According to PBEsol, AuZnIn2 (P63/mmc) has a volume of 21.4 Å³ per atom.
According to HSE06, cubic NaTaO3 (Pm-3m) has a volume of 12.2 Å³ per atom. When it is measured, the volume is 12.15 Å³/atom (diffraction).